Relaxed structures from a DFT study of Si on Bi's site in Bi2Se3 (R-3m)

They can include metastable forms and reference structures, such as a clean host or a free molecule. Learned potentials proposed many of the starting structures, and made any amorphous part.

A periodic cell (Bi19Se30Si, charge -1), relaxed in r2SCAN+rVV10:
50
Lattice="-10.3616 3.5894 0 -4.1447 -4.7858 -9.76 -6.217 -5.9823 9.76" pbc="T T T"
Se -14.503 -1.195 -9.734
Bi -12.419 -2.383 -7.817
Bi -8.286 -2.42 -7.817
Se -14.51 -3.59 -6.284
Se -10.343 -3.619 -6.279
Se -6.231 -3.621 -6.281
Se -12.407 0.042 -6.28
Se -16.578 -4.787 -3.47
Se -12.427 -4.788 -3.478
Se -8.29 -4.821 -3.479
Se -14.52 -1.214 -3.488
Se -10.396 -1.193 -3.48
Se -6.239 -1.21 -3.486
Bi -18.658 -6 -1.927
Bi -10.364 -5.986 -1.915
Bi -6.217 -5.988 -1.915
Bi -14.503 -5.922 -1.867
Bi -12.421 -2.381 -1.938
Bi -8.261 -2.417 -1.881
Bi -4.16 -2.391 -1.938
Bi -10.418 1.162 -1.875
Se -16.582 -7.172 0.012
Se -12.435 -7.167 0.02
Se -8.296 -7.183 0.017
Se -14.507 -3.595 -0.002
Se -10.361 -3.594 0.009
Se -6.237 -3.575 -0.036
Se -12.437 0.006 -0.028
Se -8.304 -0.005 0.025
Se -4.151 -0.016 0.01
Bi -8.225 -4.771 1.926
Bi -16.515 -4.722 1.912
Bi -12.464 -4.734 1.927
Bi -6.214 -1.282 1.92
Bi -2.098 -1.271 1.902
Bi -10.437 -1.182 1.907
Bi -10.357 -8.366 1.964
Si -14.498 -1.208 2.006
Se -5.98 -5.837 3.379
Se -4.146 -2.65 3.365
Se -12.663 -2.25 3.379
Se -14.497 -5.973 3.483
Se -10.346 -5.937 3.479
Se -8.32 -2.386 3.472
Se -8.3 -7.176 6.274
Se -14.493 -3.588 6.285
Se -10.383 -3.601 6.286
Se -6.236 -3.598 6.288
Bi -12.452 -4.767 7.82
Bi -8.326 -4.774 7.83

A periodic cell (Bi19Se30Si, charge +1), relaxed in r2SCAN+rVV10:
50
Lattice="-10.3616 3.5894 0 -4.1447 -4.7858 -9.76 -6.217 -5.9823 9.76" pbc="T T T"
Se -14.526 -1.221 -9.716
Bi -12.407 -2.379 -7.789
Bi -8.274 -2.442 -7.802
Se -14.497 -3.57 -6.291
Se -6.195 -3.63 -6.279
Se -12.365 0.043 -6.258
Se -10.342 -3.619 -6.241
Se -16.578 -4.761 -3.472
Se -12.415 -4.797 -3.482
Se -8.27 -4.809 -3.469
Se -10.268 -1.258 -3.455
Se -14.481 -1.222 -3.471
Se -6.215 -1.214 -3.48
Bi -8.298 -2.4 -1.957
Bi -18.64 -5.98 -1.929
Bi -14.487 -5.956 -1.915
Bi -10.352 -5.983 -1.91
Bi -6.19 -6.028 -1.909
Bi -12.437 -2.423 -1.902
Bi -4.093 -2.4 -1.921
Bi -10.349 1.204 -1.878
Se -14.485 -3.693 -0.1
Se -12.339 0.062 -0.108
Se -8.283 -7.17 0.034
Se -16.569 -7.142 0.043
Se -12.431 -7.147 0.04
Se -10.34 -3.596 0.019
Se -4.153 -0.03 0.03
Se -8.325 -0.021 0.065
Se -5.642 -3.917 0.488
Bi -12.526 -4.787 1.832
Bi -10.404 -1.104 1.831
Bi -16.538 -4.797 1.875
Bi -2.043 -1.22 1.856
Bi -10.337 -8.352 1.984
Bi -8.329 -4.753 1.975
Bi -6.252 -1.218 1.985
Si -4.551 -4.555 2.468
Se -12.98 -2.074 3.044
Se -14.496 -5.99 3.466
Se -10.384 -5.937 3.483
Se -6.137 -5.847 3.535
Se -4.217 -2.524 3.531
Se -8.365 -2.35 3.49
Se -10.39 -3.658 6.231
Se -8.29 -7.205 6.285
Se -6.255 -3.607 6.319
Se -14.42 -3.544 6.268
Bi -12.411 -4.773 7.777
Bi -8.339 -4.794 7.823

A periodic cell (Bi19Se30Si, atomic moments summing to 0.6 μB), relaxed in r2SCAN+rVV10 with forces of up to 0.28 eV/Å left:
50
Lattice="-10.3616 3.5894 0 -4.1447 -4.7858 -9.76 -6.217 -5.9823 9.76" pbc="T T T"
Se -4.162 -4.789 -9.726
Bi -12.411 -2.377 -7.786
Bi -8.285 -2.43 -7.804
Se -14.509 -3.58 -6.278
Se -10.343 -3.626 -6.266
Se -6.228 -3.626 -6.271
Se -12.4 0.046 -6.26
Se -16.587 -4.797 -3.468
Se -12.448 -4.797 -3.472
Se -8.288 -4.817 -3.482
Se -14.511 -1.215 -3.494
Se -10.359 -1.21 -3.462
Se -6.226 -1.195 -3.481
Bi -18.66 -5.988 -1.925
Bi -10.367 -5.987 -1.919
Bi -6.22 -5.988 -1.918
Bi -14.511 -5.925 -1.865
Bi -12.435 -2.384 -1.938
Bi -8.257 -2.422 -1.888
Bi -4.153 -2.392 -1.941
Bi -10.411 1.168 -1.882
Se -16.586 -7.161 0.025
Se -12.434 -7.159 0.026
Se -8.299 -7.186 0.014
Se -10.344 -3.592 0.015
Se -6.152 -3.614 0.013
Se -14.503 -3.509 0.047
Se -12.512 -0.039 0.024
Se -8.304 -0.017 0.04
Se -4.152 -0.012 0.006
Bi -16.523 -4.757 1.899
Bi -12.471 -4.774 1.908
Bi -8.264 -4.753 1.896
Bi -6.233 -1.267 1.898
Bi -2.067 -1.251 1.88
Bi -10.415 -1.163 1.894
Bi -10.355 -8.365 1.976
Si -14.501 -1.206 2.035
Se -5.925 -5.805 3.302
Se -4.147 -2.724 3.293
Se -12.728 -2.226 3.308
Se -14.497 -5.98 3.484
Se -10.344 -5.931 3.484
Se -8.33 -2.382 3.467
Se -8.27 -7.168 6.269
Se -14.531 -3.609 6.301
Se -10.397 -3.561 6.287
Se -6.235 -3.596 6.283
Bi -12.445 -4.768 7.821
Bi -8.315 -4.774 7.827

A periodic cell (Bi19Se30Si, atomic moments summing to 0.6 μB), relaxed in r2SCAN+rVV10 with forces of up to 0.27 eV/Å left:
50
Lattice="-10.3616 3.5894 0 -4.1447 -4.7858 -9.76 -6.217 -5.9823 9.76" pbc="T T T"
Bi -12.395 -2.377 -7.821
Bi -8.273 -2.425 -7.839
Se -14.493 -3.579 -6.315
Se -10.331 -3.622 -6.304
Se -6.219 -3.626 -6.307
Se -12.394 0.05 -6.294
Se -16.574 -4.79 -3.508
Se -12.438 -4.797 -3.511
Se -8.278 -4.813 -3.522
Se -14.509 -1.21 -3.536
Se -10.364 -1.201 -3.511
Se -6.214 -1.179 -3.519
Bi -18.644 -5.99 -1.966
Bi -10.355 -5.99 -1.959
Bi -6.215 -5.979 -1.957
Bi -12.427 -2.37 -1.988
Bi -4.147 -2.384 -1.979
Bi -14.502 -5.928 -1.91
Bi -8.251 -2.415 -1.927
Bi -10.402 1.17 -1.924
Se -16.573 -7.152 -0.011
Se -12.424 -7.151 -0.011
Se -8.288 -7.182 -0.021
Se -10.333 -3.586 -0.026
Se -6.167 -3.597 -0.044
Se -12.475 -0.022 -0.036
Se -8.291 -0.011 -0.001
Se -4.138 -0.01 -0.031
Se -14.493 -3.42 0.071
Bi -2.062 -1.259 1.841
Bi -10.348 -8.367 1.941
Bi -16.521 -4.754 1.866
Bi -12.459 -4.773 1.879
Bi -8.26 -4.753 1.854
Bi -6.216 -1.279 1.863
Bi -10.403 -1.161 1.855
Si -14.495 -1.289 1.984
Se -4.136 -2.761 3.224
Se -5.927 -5.815 3.281
Se -12.707 -2.235 3.284
Se -14.488 -5.974 3.45
Se -8.318 -2.38 3.425
Se -10.331 -5.926 3.451
Se -8.265 -7.155 6.235
Se -6.218 -3.595 6.244
Se -14.504 -3.597 6.254
Se -10.382 -3.527 6.267
Bi -12.446 -4.761 7.792
Bi -8.291 -4.772 7.805
Se -6.225 -5.98 9.753

A periodic cell (Bi37Se57Si, charge -1), relaxed in r2SCAN+rVV10:
95
Lattice="-4.1447 9.5717 -9.76 -14.5063 3.5894 0 -4.1447 11.9646 9.76" pbc="T T T"
Se -4.145 9.572 -9.742
Bi -16.581 11.961 -7.821
Bi -12.433 11.98 -7.817
Bi -8.295 11.959 -7.831
Se -4.146 7.166 -6.269
Se -14.502 10.761 -6.267
Se -10.366 10.764 -6.269
Se -6.22 10.772 -6.271
Se -16.579 14.366 -6.27
Se -12.414 14.393 -6.282
Se -8.293 14.373 -6.28
Se -10.364 5.972 -3.491
Se -6.219 5.979 -3.493
Se -16.572 9.568 -3.495
Se -12.427 9.565 -3.501
Se -8.288 9.564 -3.494
Se -4.139 9.57 -3.509
Se -14.507 13.156 -3.5
Se -10.379 13.172 -3.497
Se -6.216 13.167 -3.493
Se -16.583 16.759 -3.497
Se -12.402 16.772 -3.502
Se -8.285 16.751 -3.484
Bi -12.417 11.973 -1.954
Bi -10.377 15.542 -1.954
Bi -12.436 4.787 -1.923
Bi -8.282 4.785 -1.936
Bi -4.141 4.838 -1.885
Bi -14.502 8.371 -1.943
Bi -10.355 8.376 -1.939
Bi -6.204 8.38 -1.938
Bi -8.244 11.939 -1.886
Bi -16.573 11.964 -1.941
Bi -18.65 15.55 -1.941
Bi -14.544 15.531 -1.904
Bi -6.224 15.552 -1.933
Bi -16.583 19.148 -1.942
Bi -12.431 19.119 -1.941
Bi -8.292 19.141 -1.92
Se -16.563 14.363 -0.055
Se -10.362 3.587 0.004
Se -6.217 3.598 0.005
Se -2.073 3.601 0.005
Se -12.439 7.179 -0.005
Se -8.283 7.178 -0.013
Se -4.146 7.169 -0.044
Se -14.51 10.759 -0.009
Se -10.353 10.759 -0.002
Se -6.224 10.769 -0.049
Se -12.446 14.346 0.001
Se -8.286 14.341 0.013
Se -18.654 17.934 -0.004
Se -14.521 17.938 0.004
Se -10.361 17.941 0.018
Se -20.727 21.531 0.011
Se -16.583 21.534 0.013
Se -12.443 21.535 0.02
Bi -14.512 6.004 1.94
Bi -10.349 5.994 1.943
Bi -6.162 6.046 1.911
Bi -16.631 9.633 1.905
Bi -12.434 9.571 1.942
Bi -8.212 9.583 1.905
Bi -10.388 13.144 1.931
Bi -6.199 13.074 1.906
Bi -14.597 13.163 1.901
Bi -16.621 16.657 1.905
Bi -12.445 16.737 1.927
Bi -8.28 16.718 1.941
Bi -18.653 20.316 1.945
Bi -14.534 20.317 1.94
Bi -10.367 20.328 1.933
Si -4.152 9.563 2.044
Se -6.003 8.5 3.393
Se -16.797 12.087 3.393
Se -18.657 15.297 3.395
Se -14.53 8.411 3.478
Se -10.325 8.387 3.476
Se -8.29 11.949 3.476
Se -12.479 11.965 3.475
Se -14.526 15.535 3.475
Se -10.371 15.538 3.49
Se -6.209 15.502 3.482
Se -16.6 19.091 3.481
Se -12.445 19.129 3.489
Se -14.521 10.779 6.266
Se -10.362 10.759 6.271
Se -6.212 10.763 6.281
Se -8.291 14.328 6.274
Se -16.578 14.354 6.285
Se -12.433 14.351 6.274
Se -18.655 17.925 6.264
Bi -14.503 13.163 7.841
Bi -10.342 13.164 7.828
Bi -6.235 13.163 7.824

A periodic cell (Bi37Se57Si, charge +1), relaxed in r2SCAN+rVV10:
95
Lattice="-4.1447 9.5717 -9.76 -14.5063 3.5894 0 -4.1447 11.9646 9.76" pbc="T T T"
Bi -8.304 11.935 -7.844
Bi -16.586 11.97 -7.835
Bi -12.445 11.968 -7.836
Se -4.145 7.181 -6.286
Se -14.504 10.76 -6.284
Se -10.369 10.763 -6.283
Se -6.219 10.772 -6.28
Se -16.577 14.375 -6.279
Se -12.391 14.386 -6.315
Se -8.296 14.366 -6.336
Se -10.371 5.989 -3.507
Se -6.232 6.021 -3.519
Se -16.562 9.567 -3.547
Se -12.425 9.568 -3.517
Se -8.29 9.577 -3.503
Se -4.144 9.575 -3.534
Se -14.471 13.144 -3.537
Se -10.281 13.136 -3.495
Se -6.221 13.174 -3.511
Se -16.618 16.754 -3.526
Se -12.334 16.795 -3.548
Se -8.266 16.771 -3.494
Bi -4.135 4.82 -1.964
Bi -6.192 8.334 -1.969
Bi -14.503 8.375 -1.979
Bi -16.579 11.958 -1.996
Bi -8.309 11.986 -1.992
Bi -14.526 15.534 -1.967
Bi -18.605 15.564 -1.978
Bi -10.331 15.622 -1.967
Bi -12.419 19.134 -1.974
Bi -12.438 4.802 -1.936
Bi -8.314 4.794 -1.944
Bi -10.36 8.378 -1.943
Bi -12.448 11.94 -1.946
Bi -6.213 15.561 -1.937
Bi -16.607 19.17 -1.95
Bi -8.255 19.171 -1.92
Se -4.142 7.089 -0.151
Se -16.491 14.417 -0.162
Se -14.497 10.777 -0.058
Se -14.506 3.606 0.001
Se -10.357 3.607 -0.011
Se -6.216 3.632 0.006
Se -2.084 3.644 0.001
Se -12.44 7.187 -0.013
Se -8.287 7.195 -0.018
Se -10.345 10.772 -0.002
Se -8.291 14.342 0.01
Se -12.482 14.357 -0.013
Se -18.668 17.935 -0.016
Se -14.556 17.932 0
Se -10.366 17.94 -0.023
Se -20.729 21.544 -0.008
Se -16.591 21.528 -0.009
Se -12.448 21.536 -0.009
Se -5.639 10.435 0.455
Bi -6.192 5.976 1.824
Bi -16.693 9.571 1.781
Bi -14.56 13.264 1.777
Bi -16.564 16.731 1.82
Bi -14.504 6.012 1.936
Bi -10.368 5.997 1.917
Bi -12.482 9.601 1.925
Bi -8.319 9.593 1.933
Bi -10.411 13.164 1.933
Bi -6.262 13.161 1.925
Bi -8.293 16.743 1.918
Bi -12.424 16.777 1.931
Bi -18.645 20.331 1.914
Bi -14.521 20.336 1.917
Bi -10.36 20.358 1.924
Si -4.562 9.814 2.438
Se -17.13 12.291 3.005
Se -14.571 8.432 3.44
Se -12.527 12.002 3.441
Se -14.521 15.566 3.428
Se -16.59 19.094 3.447
Se -10.362 8.398 3.478
Se -6.145 8.51 3.508
Se -8.337 11.976 3.476
Se -18.734 15.431 3.503
Se -6.226 15.523 3.475
Se -10.373 15.565 3.485
Se -12.439 19.156 3.479
Se -14.54 10.796 6.245
Se -10.382 10.758 6.249
Se -8.298 14.278 6.219
Se -18.661 17.93 6.247
Se -6.223 10.785 6.281
Se -16.571 14.362 6.266
Se -12.434 14.373 6.255
Bi -14.5 13.179 7.821
Bi -10.343 13.151 7.777
Bi -6.244 13.159 7.794

A periodic cell (Bi37Se57Si, atomic moments summing to 0.6 μB), relaxed in r2SCAN+rVV10:
95
Lattice="-4.1447 9.5717 -9.76 -14.5063 3.5894 0 -4.1447 11.9646 9.76" pbc="T T T"
Se -4.146 9.576 -9.748
Bi -8.295 11.941 -7.829
Bi -16.581 11.966 -7.824
Bi -12.446 11.971 -7.82
Se -4.144 7.17 -6.272
Se -14.506 10.757 -6.271
Se -10.37 10.76 -6.27
Se -6.217 10.77 -6.272
Se -16.573 14.371 -6.274
Se -12.409 14.396 -6.3
Se -8.296 14.363 -6.307
Se -10.369 5.972 -3.501
Se -6.219 5.982 -3.502
Se -16.58 9.567 -3.51
Se -12.429 9.565 -3.516
Se -8.288 9.57 -3.505
Se -4.143 9.572 -3.527
Se -14.503 13.159 -3.517
Se -10.369 13.175 -3.509
Se -6.218 13.17 -3.507
Se -16.581 16.764 -3.514
Se -12.389 16.783 -3.522
Se -8.285 16.755 -3.487
Bi -14.499 8.377 -1.957
Bi -10.357 8.371 -1.952
Bi -6.21 8.383 -1.957
Bi -16.58 11.958 -1.965
Bi -12.426 11.977 -1.983
Bi -18.654 15.555 -1.969
Bi -10.372 15.563 -1.991
Bi -12.415 19.132 -1.953
Bi -16.586 19.155 -1.953
Bi -12.437 4.79 -1.924
Bi -8.29 4.789 -1.948
Bi -4.147 4.844 -1.902
Bi -8.243 11.941 -1.904
Bi -14.554 15.535 -1.924
Bi -6.214 15.555 -1.939
Bi -8.276 19.149 -1.907
Se -16.567 14.364 -0.074
Se -10.361 3.591 -0.001
Se -6.217 3.615 0.011
Se -2.076 3.618 0.011
Se -12.442 7.186 -0.015
Se -8.286 7.185 -0.026
Se -4.145 7.206 -0.037
Se -14.511 10.76 -0.031
Se -10.341 10.76 -0.001
Se -6.204 10.762 -0.048
Se -12.463 14.344 -0.002
Se -8.278 14.335 0.017
Se -18.652 17.939 -0.021
Se -14.536 17.931 0.001
Se -10.362 17.944 0.006
Se -20.73 21.534 0.002
Se -16.581 21.534 0.007
Se -12.447 21.532 0.012
Bi -16.642 9.588 1.844
Bi -8.266 9.612 1.844
Bi -6.25 13.101 1.842
Bi -14.551 13.2 1.832
Bi -16.569 16.686 1.843
Bi -14.508 6 1.941
Bi -10.352 6 1.929
Bi -6.169 5.989 1.855
Bi -12.454 9.575 1.933
Bi -10.398 13.157 1.936
Bi -8.277 16.732 1.941
Bi -12.423 16.757 1.929
Bi -18.652 20.312 1.937
Bi -14.531 20.326 1.938
Bi -10.362 20.331 1.928
Si -4.165 9.557 2.329
Se -5.995 8.51 3.374
Se -16.824 12.104 3.359
Se -18.657 15.268 3.357
Se -14.514 15.544 3.445
Se -14.543 8.415 3.465
Se -10.33 8.401 3.457
Se -12.495 11.977 3.46
Se -8.302 11.96 3.45
Se -10.369 15.548 3.492
Se -6.212 15.497 3.467
Se -16.599 19.081 3.466
Se -12.441 19.137 3.488
Se -14.527 10.786 6.257
Se -10.358 10.772 6.261
Se -6.216 10.776 6.283
Se -8.291 14.344 6.274
Se -16.577 14.356 6.287
Se -12.434 14.353 6.269
Se -18.659 17.918 6.258
Bi -14.499 13.17 7.841
Bi -10.345 13.157 7.815
Bi -6.234 13.166 7.817

A periodic cell (Bi19Se30Si, charge +1), relaxed in r2SCAN+rVV10:
50
Lattice="-10.3616 3.5894 0 -4.1447 -4.7858 -9.76 -6.217 -5.9823 9.76" pbc="T T T"
Se -4.179 -4.794 -9.73
Bi -12.41 -2.39 -7.774
Bi -8.284 -2.42 -7.799
Se -14.512 -3.581 -6.263
Se -10.345 -3.624 -6.251
Se -6.231 -3.62 -6.252
Se -12.393 0.047 -6.242
Se -16.605 -4.815 -3.476
Se -12.47 -4.813 -3.468
Se -8.302 -4.809 -3.489
Se -14.5 -1.218 -3.506
Se -10.301 -1.23 -3.453
Se -6.217 -1.174 -3.474
Bi -6.226 -5.995 -1.953
Bi -4.138 -2.386 -1.97
Bi -18.67 -5.961 -1.89
Bi -14.532 -5.984 -1.91
Bi -10.375 -5.992 -1.907
Bi -12.455 -2.417 -1.934
Bi -8.303 -2.398 -1.943
Bi -10.347 1.226 -1.908
Se -16.59 -7.161 0.032
Se -12.437 -7.161 0.029
Se -8.302 -7.19 0.005
Se -10.336 -3.581 0.01
Se -8.3 -0.018 0.042
Se -4.163 -0.011 0.002
Se -14.493 -3.317 0.136
Se -5.932 -3.738 0.158
Se -12.71 -0.153 0.168
Si -14.502 -1.171 1.696
Bi -16.541 -4.758 1.932
Bi -12.463 -4.759 1.92
Bi -8.26 -4.763 1.923
Bi -6.219 -1.254 1.93
Bi -10.416 -1.187 1.932
Bi -2.074 -1.246 1.931
Bi -10.359 -8.362 1.989
Se -5.836 -5.761 3.174
Se -4.149 -2.806 3.199
Se -12.814 -2.184 3.189
Se -14.492 -5.973 3.485
Se -10.341 -5.929 3.5
Se -8.33 -2.392 3.485
Se -8.238 -7.158 6.27
Se -14.581 -3.629 6.315
Se -6.228 -3.594 6.291
Se -10.416 -3.526 6.302
Bi -12.452 -4.787 7.889
Bi -8.287 -4.766 7.856

A periodic cell (Bi19Se30Si, charge +1), relaxed in r2SCAN+rVV10 with forces of up to 0.11 eV/Å left:
50
Lattice="-10.3616 3.5894 0 -4.1447 -4.7858 -9.76 -6.217 -5.9823 9.76" pbc="T T T"
Bi -12.417 -2.358 -7.806
Bi -8.284 -2.4 -7.83
Se -14.511 -3.555 -6.283
Se -10.349 -3.592 -6.268
Se -6.217 -3.591 -6.273
Se -12.373 0.069 -6.282
Se -16.611 -4.803 -3.502
Se -12.446 -4.798 -3.505
Se -8.289 -4.799 -3.497
Se -14.494 -1.219 -3.515
Se -10.296 -1.226 -3.455
Se -6.225 -1.199 -3.496
Bi -6.207 -6.016 -1.963
Bi -8.305 -2.389 -1.953
Bi -4.142 -2.396 -1.972
Bi -14.52 -5.969 -1.925
Bi -10.366 -5.981 -1.939
Bi -18.674 -5.947 -1.921
Bi -12.463 -2.447 -1.944
Bi -10.353 1.236 -1.916
Se -14.489 -3.622 -0.082
Se -8.296 -7.177 -0.018
Se -16.581 -7.149 0.001
Se -12.44 -7.148 0.004
Se -10.341 -3.579 -0.005
Se -8.313 -0.011 0.035
Se -4.17 -0.006 -0.017
Se -0.025 -0.002 0.011
Se -5.887 -3.738 0.202
Se -12.762 -0.159 0.21
Bi -12.482 -4.755 1.844
Bi -16.511 -4.746 1.857
Bi -8.259 -4.738 1.916
Bi -10.428 -1.164 1.92
Bi -6.259 -1.18 1.913
Bi -2.044 -1.173 1.908
Si -14.513 -0.886 1.88
Bi -10.336 -8.336 1.964
Se -5.82 -5.72 3.151
Se -12.854 -2.144 3.156
Se -4.152 -2.609 3.32
Se -14.492 -5.966 3.446
Se -10.343 -5.926 3.463
Se -8.341 -2.371 3.478
Se -8.237 -7.174 6.248
Se -10.425 -3.627 6.231
Se -14.592 -3.627 6.301
Se -6.242 -3.591 6.266
Bi -12.429 -4.793 7.832
Bi -8.328 -4.768 7.793

A periodic cell (Bi19Se30Si, charge +1), relaxed in r2SCAN+rVV10 with forces of up to 0.17 eV/Å left:
50
Lattice="-10.3616 3.5894 0 -4.1447 -4.7858 -9.76 -6.217 -5.9823 9.76" pbc="T T T"
Se -4.169 -4.795 -9.734
Bi -12.415 -2.37 -7.786
Bi -8.279 -2.413 -7.811
Se -14.511 -3.564 -6.266
Se -10.345 -3.608 -6.255
Se -6.218 -3.608 -6.257
Se -12.376 0.057 -6.262
Se -16.604 -4.811 -3.483
Se -12.449 -4.807 -3.484
Se -8.287 -4.807 -3.482
Se -14.491 -1.223 -3.502
Se -6.215 -1.195 -3.48
Se -10.295 -1.235 -3.447
Bi -4.137 -2.397 -1.965
Bi -18.672 -5.953 -1.904
Bi -14.519 -5.968 -1.901
Bi -10.365 -5.988 -1.919
Bi -6.204 -6.018 -1.945
Bi -12.462 -2.447 -1.928
Bi -8.301 -2.394 -1.941
Bi -10.347 1.231 -1.914
Se -16.582 -7.155 0.021
Se -12.435 -7.156 0.023
Se -8.294 -7.189 -0.002
Se -14.486 -3.562 -0.02
Se -10.333 -3.585 0.013
Se -8.31 -0.017 0.047
Se -4.166 -0.011 -0.005
Se -5.895 -3.744 0.199
Se -12.752 -0.169 0.215
Si -14.505 -0.954 1.848
Bi -16.514 -4.755 1.886
Bi -12.477 -4.763 1.877
Bi -8.26 -4.753 1.929
Bi -10.423 -1.173 1.933
Bi -6.249 -1.202 1.925
Bi -2.051 -1.199 1.924
Bi -10.34 -8.346 1.982
Se -5.817 -5.735 3.162
Se -12.841 -2.162 3.177
Se -4.152 -2.662 3.303
Se -14.49 -5.975 3.468
Se -10.338 -5.934 3.487
Se -8.334 -2.382 3.489
Se -8.235 -7.171 6.26
Se -14.586 -3.63 6.31
Se -10.419 -3.6 6.263
Se -6.236 -3.594 6.281
Bi -8.316 -4.768 7.817
Bi -12.429 -4.792 7.857

A periodic cell (Bi19Se30Si, charge +1), relaxed in HSE06:
50
Lattice="-10.3616 3.5894 0 -4.1447 -4.7858 -9.76 -6.217 -5.9823 9.76" pbc="T T T"
Bi -12.402 -2.382 -7.809
Bi -8.273 -2.448 -7.82
Se -14.489 -3.564 -6.335
Se -10.344 -3.624 -6.285
Se -6.187 -3.617 -6.325
Se -12.369 0.039 -6.301
Se -12.414 -4.794 -3.443
Se -8.27 -4.802 -3.42
Se -16.585 -4.749 -3.426
Se -10.273 -1.266 -3.427
Se -14.482 -1.222 -3.422
Se -6.22 -1.212 -3.434
Bi -18.641 -5.981 -1.917
Bi -10.352 -5.983 -1.893
Bi -6.195 -6.03 -1.895
Bi -14.487 -5.942 -1.897
Bi -12.436 -2.429 -1.886
Bi -8.318 -2.392 -1.95
Bi -4.086 -2.391 -1.906
Bi -10.355 1.199 -1.857
Se -14.484 -3.696 -0.097
Se -12.33 0.071 -0.109
Se -8.279 -7.172 0.032
Se -16.567 -7.131 0.044
Se -12.436 -7.137 0.04
Se -10.346 -3.598 0.023
Se -4.146 -0.032 0.033
Se -10.386 3.551 0.046
Se -8.335 -0.02 0.07
Se -5.628 -3.923 0.485
Bi -12.534 -4.798 1.813
Bi -2.035 -1.208 1.841
Bi -10.393 -1.094 1.81
Bi -16.544 -4.812 1.861
Bi -10.33 -8.346 1.965
Bi -8.318 -4.755 1.965
Bi -6.242 -1.234 1.978
Si -4.563 -4.552 2.453
Se -12.995 -2.069 2.984
Se -14.5 -5.999 3.421
Se -10.372 -5.941 3.44
Se -8.357 -2.349 3.445
Se -6.145 -5.841 3.513
Se -4.228 -2.527 3.509
Se -8.3 -7.202 6.331
Se -10.383 -3.684 6.273
Se -14.406 -3.534 6.306
Se -6.256 -3.61 6.356
Bi -12.409 -4.77 7.781
Bi -8.34 -4.796 7.838

A periodic cell (Bi19Se30Si, net moment 1 μB), relaxed in HSE06:
50
Lattice="-10.3616 3.5894 0 -4.1447 -4.7858 -9.76 -6.217 -5.9823 9.76" pbc="T T T"
Bi -8.281 -2.452 -7.814
Bi -12.391 -2.365 -7.795
Se -14.493 -3.575 -6.325
Se -10.339 -3.612 -6.301
Se -6.219 -3.611 -6.313
Se -12.415 0.037 -6.3
Se -8.279 -4.815 -3.452
Se -10.403 -1.2 -3.452
Se -16.595 -4.781 -3.438
Se -12.442 -4.778 -3.441
Se -14.52 -1.215 -3.446
Se -6.218 -1.194 -3.446
Bi -18.647 -5.988 -1.925
Bi -10.365 -5.989 -1.914
Bi -6.242 -5.994 -1.903
Bi -12.435 -2.367 -1.947
Bi -8.263 -2.422 -1.874
Bi -4.166 -2.383 -1.909
Bi -10.426 1.161 -1.884
Bi -14.507 -5.914 -1.848
Se -8.297 -7.186 0.004
Se -16.586 -7.14 0.019
Se -12.437 -7.134 0.017
Se -14.511 -3.603 0.011
Se -10.329 -3.598 0.023
Se -6.227 -3.562 -0.031
Se -12.436 0.01 -0.011
Se -4.143 -0.023 0.01
Se -0.029 -0.019 0.034
Se -8.305 -0.039 0.053
Bi -2.039 -1.244 1.836
Bi -16.511 -4.77 1.855
Bi -12.482 -4.796 1.87
Bi -8.301 -4.741 1.868
Bi -6.25 -1.278 1.863
Bi -10.407 -1.137 1.852
Bi -10.344 -8.362 1.962
Si -14.504 -1.21 2.294
Se -5.961 -5.83 3.331
Se -4.147 -2.692 3.319
Se -12.691 -2.246 3.337
Se -14.494 -5.988 3.434
Se -10.347 -5.946 3.441
Se -8.325 -2.385 3.418
Se -8.282 -7.172 6.303
Se -14.49 -3.596 6.324
Se -10.388 -3.602 6.301
Se -6.246 -3.599 6.318
Bi -12.423 -4.759 7.802
Bi -8.324 -4.792 7.83

A periodic cell (Bi19Se30Si, charge -1), relaxed in HSE06:
50
Lattice="-10.3616 3.5894 0 -4.1447 -4.7858 -9.76 -6.217 -5.9823 9.76" pbc="T T T"
Se -14.506 -1.199 -9.733
Bi -12.424 -2.383 -7.84
Bi -8.28 -2.419 -7.834
Se -14.51 -3.588 -6.334
Se -10.345 -3.615 -6.343
Se -6.227 -3.619 -6.332
Se -12.408 0.038 -6.335
Se -16.582 -4.779 -3.414
Se -12.429 -4.783 -3.424
Se -8.29 -4.816 -3.414
Se -14.525 -1.212 -3.439
Se -10.407 -1.195 -3.423
Se -6.235 -1.21 -3.441
Bi -18.664 -6 -1.911
Bi -10.367 -5.989 -1.9
Bi -6.218 -5.983 -1.894
Bi -12.429 -2.376 -1.919
Bi -8.253 -2.411 -1.862
Bi -4.171 -2.392 -1.916
Bi -10.42 1.166 -1.859
Bi -14.508 -5.918 -1.849
Se -16.584 -7.17 0.01
Se -12.437 -7.163 0.016
Se -8.293 -7.181 0.017
Se -14.511 -3.615 -0.013
Se -10.357 -3.594 0.009
Se -6.252 -3.565 -0.046
Se -12.419 0.019 -0.042
Se -8.304 -0.01 0.026
Se -4.147 -0.017 0.011
Bi -10.354 -8.371 1.941
Bi -8.213 -4.775 1.91
Bi -16.509 -4.716 1.896
Bi -12.467 -4.732 1.91
Bi -6.204 -1.291 1.901
Bi -2.099 -1.277 1.887
Bi -10.441 -1.182 1.891
Si -14.495 -1.209 1.979
Se -5.973 -5.835 3.347
Se -4.144 -2.657 3.33
Se -12.667 -2.25 3.344
Se -14.496 -5.968 3.436
Se -10.341 -5.938 3.417
Se -8.312 -2.387 3.417
Se -8.318 -7.183 6.335
Se -14.487 -3.585 6.333
Se -10.375 -3.613 6.344
Se -6.239 -3.6 6.333
Bi -12.453 -4.766 7.832
Bi -8.322 -4.777 7.846
